DFT results

| Formula | Symmetry | System | Method | Result | measured |
|---|---|---|---|---|---|
| orthorhombic Ba3FeWN5 | Pnma | - | r2SCAN | calculated band gap 0.84 eV | - |
| orthorhombic chromium sulfide bromide (CrSBr) | Pmmn | transition: either | HSE06 fit to orders | mean-field TC or TN from Jij fitted to HSE06 spin-configuration energies 284 K; Weiss temperature θ from exchange constants fitted to HSE06 spin-configuration energies 284 K; spin-wave bandwidth (HSE06, total-energy mapping) 68 meV | highest magnon energy = 45 meV (roughly, by inelastic neutron scattering, on single crystals) |
| Y2ScNi2Bi5 | Pm | - | r2SCAN+rVV10 | enthalpy of formation -0.65 eV/atom | - |
| tetragonal NaCdBi | P4/nmm | - | r2SCAN+rVV10 | shear modulus of elasticity 12 GPa; Young's modulus (Y) 32 GPa | - |
| Mn3CoP3 | C2/m | - | r2SCAN+rVV10 | maximum atomic magnetic moment μ_max 3.66 Bohr magnetons; μ0M 0.04 T; absolute value of the spin polarization at EF 9 %; energy gain of the FM state over the most stable alternative spin configuration -70 meV per magnetic atom | - |
| cubic Zn2CrO4 | Fd-3m | double counting: following, kelvin: 600 | PBEsol+DMFT at 600 K | magnetic-ion share of the DOS at whichever edge of that gap has the smaller share 66 % | - |
| orthorhombic Hf2Mn4AuGa2C3 | Cmcm | double counting: fixed, bands: r2scan, kelvin: 600 | r2SCAN+DMFT at 600 K with a fixed double counting, paramagnetic | calculated paramagnetic-phase band gap from dynamical mean-field theory 0.0 eV; maximum single-axis long-lived local moment of the paramagnetic phase from DMFT 0.73 Bohr magnetons; largest DMFT instantaneous local moment m_inst along the spin quantisation axis 2.10 Bohr magnetons | - |
| cubic Sr2C | Fm-3m | - | r2SCAN | mass per unit volume 4.09 g/cm^3; cohesive energy Ec 3.22 eV/atom | - |
| rhombohedral YNbF6 | R3 | - | r2SCAN | net spin moment 0.00 Bohr magnetons per atom | - |
| monoclinic V3NiSb5 | C2/m | - | r2SCAN+rVV10 | maximum atomic magnetic moment μ_max 1.79 Bohr magnetons; μ0M 0.00 T; absolute value of the spin polarization at EF 0.00 %; energy gain of the FM state over the most stable alternative spin configuration -88 meV per magnetic atom | - |
| orthorhombic Lu2Cu2O5 | Pna2_1 | - | r2SCAN+U | net spin moment 0.00 Bohr magnetons per atom | - |
| Mg2Rh2O5 | Pbam | no spin | r2SCAN+U | mass per unit volume 6.19 g/cm^3 | - |